Within DFT (PBEsol), normal spinel Mg2SnO4 [Fd-3m] is found to have a V/N of 11.3 Å3/atom.
orthorhombic Y$_{2}$Al$_{3}$ [Cmcm] was studied in DFT (PBEsol), where its V/N equals 21.7 Å3/atom.
Within PET-OMat-S (machine-learned potential), Nb4Ge4BiSb3 [I4mm] is found to have a V/N of 19.8 Å3/atom.
hexagonal ordered Si$_{0.5}$Ge$_{0.5}$ [P6$_{3}$mc] was studied in hybrid DFT (HSE06), where its V/N equals 21.4 Å3/atom.
trigonal SnTi$_{3}$C$_{2}$Se$_{2}$ [P3m1] was studied in DFT (PBEsol), where its V/N equals 14.8 Å3/atom.
Within SevenNet-0 (machine-learned potential), LuAlB2O6 [R-3] is found to have a V/N of 9.6 Å3/atom.
Within MACE-MPA-0 (machine-learned potential), rhombohedral Sc$_{5}$AlGaN$_{7}$ [R3m] (-1% biaxial strain in the (0001) plane) is found to have a V/N of 10.6 Å3/atom.
β-tellurium dioxide (at 8 GPa) was studied in PET-OMat-S+D3(BJ) (machine-learned potential), where its V/N equals 13.4 Å3/atom. As measured, TeO2 (Pbca) at ambient pressure has a volume of 15.36 Å³/atom (diffraction).